{"compound": "CaTcF6", "space_group": "P312", "method": "DFT (PBEsol)", "remark": "doubtful: the average over energy may be far from the value at the Fermi level itself, and can even change the other way", "density of states within about 0.2 eV of the Fermi level [states/eV per atom]": 1.998}
{"compound": "Cu2SiSe3", "space_group": "Cc, no. 9", "method": "DFT (r2SCAN)", "median energy of the optical transitions [eV]": 3.871}
{"compound": "Sc-Pd-In compound Sc3Pd2In4", "space_group": "P-6, no. 174", "method": "DFT (r2SCAN)", "bulk modulus [GPa]": 93}
{"compound": "niobium gallium carbide Nb3GaC2", "space_group": "P63/mmc, no. 194", "method": "DFT (r2SCAN)", "volume [Å³/atom]": 13.3}
{"compound": "VSe", "space_group": "Cmcm", "method": "DFT (r2SCAN)", "largest spin moment on one atom [μB]": 2.481}
{"compound": "indium aluminum phosphide InAl6P7", "space_group": "R3m, no. 160", "system": "-1% uniaxial strain along [11-20]", "method": "DFT (r2SCAN)", "calculated band gap [eV]": 1.23}
{"compound": "Al4Se4TeS", "space_group": "Pmm2, no. 25", "system": "-1.5% biaxial strain in the (100) plane", "method": "mBJ", "hole mass (harmonic mean over directions) [m_e]": 1.797}
{"compound": "Cd3Zn5S6Te2", "space_group": "P3m1, no. 156", "system": "-1.6% biaxial strain in the (0001) plane", "method": "r2SCAN+D3(BJ)-ATM", "calculated band gap [eV]": 0.60}
{"compound": "C3H9ClPb", "space_group": "P21/m, no. 11", "system": "at 4 GPa", "method": "r2SCAN+D3(BJ)", "volume [Å³/atom]": 9.1}
{"compound": "BaAu2HfTe4", "space_group": "I222", "method": "hybrid DFT (HSE06)", "volume [Å³/atom]": 35.2}
{"compound": "sodium strontium beryllium fluoride Na2SrBe2F8", "space_group": "R-3m, no. 166", "system": "+3.6% shear strain between [11-20] and [1-100]", "method": "PET-MAD-S 1.6 (machine-learned potential)", "energy relative to the unstrained cell [meV/atom]": -4.029, "shear stress [GPa]": 0.620}
{"compound": "Ce-Ag-Cd compound CeAgCd", "space_group": "P-62m, no. 189", "system": "on the lattice of CeCuCd", "method": "hybrid DFT (HSE06)", "density of states within about 0.2 eV of the Fermi level [states/eV per atom]": 0.876}
{"compound": "Fe-Al-Sn compound FeAlSn", "space_group": "I4mm, no. 107", "method": "MS1", "density of states within about 0.2 eV of the Fermi level [states/eV per atom]": 0.188, "mean Fermi velocity [10⁵ m/s]": 5.985, "spin polarisation near the Fermi level [%]": 85.75, "largest spin moment on one atom [μB]": 1.258}
{"compound": "Si4H8N2S2", "space_group": "C2/c, no. 15", "method": "r2SCAN+rVV10+SOC", "mean electron effective mass [m_e]": 1.19}
{"compound": "Co-Ni-Al compound CoNi4Al5", "space_group": "P3m1, no. 156", "system": "at 8 GPa", "method": "PBEsol+DMFT", "calculated band gap [eV]": 0.00}
{"compound": "Ti-Ga-Sn compound Ti4GaSn", "space_group": "P-6m2, no. 187", "system": "+1% biaxial strain in the (0001) plane, other dimensions held", "method": "MS-PBEl", "density of states within about 0.2 eV of the Fermi level [states/eV per atom]": 0.979, "energy relative to the unstrained cell [meV/atom]": 3.417, "mean in-plane stress, positive in tension [GPa]": 3.293}
{"compound": "H4CuO2F2", "space_group": "C2/m, no. 12", "method": "hybrid DFT (HSE06)", "calculated band gap [eV]": 4.01}
{"compound": "lithium cyanide", "space_group": "Pnma, no. 62", "system": "+1.2% shear strain between [001] and [010]", "method": "HSE06+BSE", "binding energy of the lowest direct exciton [eV]": 3.440, "energy of the lowest bright exciton [eV]": 3.962, "refractive index at 589 nm with excitons": 1.516}
{"compound": "lutetium scandium oxide Lu2ScO2", "space_group": "I4/mmm, no. 139", "method": "HSEsol", "volume [Å³/atom]": 21.4}
{"compound": "calcium molybdenum manganese phosphide CaMoMnP2", "space_group": "I-4m2, no. 119", "method": "PET-OMat-S (machine-learned potential)", "volume [Å³/atom]": 17.0}
{"compound": "Y2AuCu", "space_group": "Pmc21", "system": "on the lattice of La2AuCu", "method": "TM", "density of states within about 0.2 eV of the Fermi level [states/eV per atom]": 0.916}
{"compound": "C19Cr2Fe3O19Sb2", "space_group": "P-1, no. 2", "system": "-3% uniaxial strain along [010]", "method": "r2SCAN+rVV10", "lattice constant a [Å]": 8.851, "lattice constant b [Å]": 9.864, "lattice constant c [Å]": 15.83, "density [g/cm³]": 2.582, "mean distance to the nearest neighbour [Å]": 1.278, "shortest distance from C to its first shell of neighbours [Å]": 1.141, "experimental value": "C19Cr2Fe3O19Sb2 (P-1): a = 9.105, b = 10.458, c = 16.242 Å (single crystal, 293 K, single-crystal X-ray diffraction, on the paper's own axes)"}
{"compound": "hafnium cobalt nickel silicide Hf3CoNi2Si3", "space_group": "P3m1, no. 156", "method": "MS-B86bl", "remark": "doubtful: it includes the strain energy of another functional's geometry", "formation energy [eV/atom]": -0.28}
{"compound": "ZnCdO4", "space_group": "P21/c", "method": "DFT (PBEsol)", "shear modulus (Hill average) [GPa]": 49.33, "Young's modulus (Hill average) [GPa]": 132.2, "Poisson's ratio (Hill average)": 0.340, "longitudinal speed of sound in a polycrystal [km/s]": 5.780, "transverse speed of sound in a polycrystal [km/s]": 2.846}
{"compound": "Ru-Pt-Ni compound Ru3PtNi2", "space_group": "Pmma, no. 51", "system": "on the lattice of Fe3PtNi2", "method": "HSEsol", "calculated band gap [eV]": 0.00}
{"compound": "cesium silver copper bromide Cs2AgCuBr6", "space_group": "I4/mmm, no. 139", "method": "DFT (PBEsol)", "lowest optical phonon at the zone centre (negative if imaginary) [cm⁻¹]": 33.73}
{"compound": "cubic potassium chlorostannate", "space_group": "Fm-3m, no. 225", "method": "WC", "volume [Å³/atom]": 26.7, "experimental value": "volume = 27.64 Å³/atom (diffraction)"}
{"compound": "hafnium tungsten cobalt germanide Hf3WCo2Ge3", "space_group": "Amm2, no. 38", "method": "hybrid DFT (HSE06)", "density of states within about 0.2 eV of the Fermi level [states/eV per atom]": 0.318}
{"compound": "Cd6S2SeTe3", "space_group": "Cm, no. 8", "system": "+1% biaxial strain in the (001) plane", "method": "MS2", "hole mass (harmonic mean over directions) [m_e]": 0.229, "energy relative to the unstrained cell [meV/atom]": 0.837, "mean in-plane stress, positive in tension [GPa]": 0.511}
{"compound": "beta-quartz-type aluminum orthophosphate", "system": "-2% biaxial strain in the (0001) plane", "method": "DFT (r2SCAN)", "lattice constant a [Å]": 5.012, "lattice constant c [Å]": 11.54, "density [g/cm³]": 2.420, "mean distance to the nearest neighbour [Å]": 1.551, "shortest distance from Al to its first shell of neighbours [Å]": 1.723, "longest distance from Al to its first shell of neighbours [Å]": 1.723, "experimental value": "unstrained AlPO4 (high-quartz, P6422): a = 5.029, c = 11.05 Å (high-temperature form); unstrained AlPO4 (rhombohedral): density = 2.56 g/cm³ (298 K)"}
{"compound": "Ta-Fe-Bi compound Ta6FeBi2", "space_group": "P-62m, no. 189", "method": "DFT (r2SCAN)", "volume [Å³/atom]": 18.7}
{"compound": "MgZn5S4Se2", "space_group": "P3m1", "system": "at 3 GPa", "method": "DFT (r2SCAN)", "volume [Å³/atom]": 20.3}